Calculated properties

## NbSbO4 [C2/c]
HSE06 results
calculated min. direct gap: 2.64 eV
crystal density: 5.65 g cm⁻³
E_compound − E_competing phases: 16 meV per atom
expt.: NbSbO4 (Pna21): band gap = 3.1 eV (powder, diffuse reflectance); NbSbO4 (stibiocolumbite, Pna21): density = 5.68 g/cm³

## InAlSe2S [R3m, no. 160]
r²SCAN results
atomic volume: 25 Å3/atom

## BaGaSnH (barium gallium tin hydride) [P3m1, no. 156]
r²SCAN results
total magnetic moment per atom: 0.0 μB/atom

## RbAu4In2 intermetallic [I4/mcm, no. 140]
r2SCAN+rVV10 results
total magnetic moment per atom: 0.0 μB/atom

## Li2Ag5In intermetallic [I4/mmm, no. 139]
r²SCAN results
atomic volume: 17 Å3/atom

## RbScBr3 (rubidium scandium bromide) [P6_3/mmc, no. 194]
r2SCAN+rVV10 results
energy width ΔE of the transparent range above the lowest plasmon resonance: 3.44 eV
width of the hyperbolic energy window: 1.11 eV
chroma: 4
perceptual lightness L*: 31
a* (+ red, − green): 1
yellowness (b*): -4

## Y2Br3Cl3 [R3]
HSE06 results
calculated band gap: 5.4 eV

## HfTaTc intermetallic [Cmcm, no. 63]
PBEsol results
ω_ln: 16.1 meV
intrinsic London penetration depth: 44 nm
coherence length ξ of the defect-free superconductor: 553 nm
superconducting gap anisotropy on the Fermi surface: 78 %
twice the first moment of the Eliashberg function α²F(ω): 153 meV²
depairing current density J_d of the defect-free crystal: 10 MA/cm²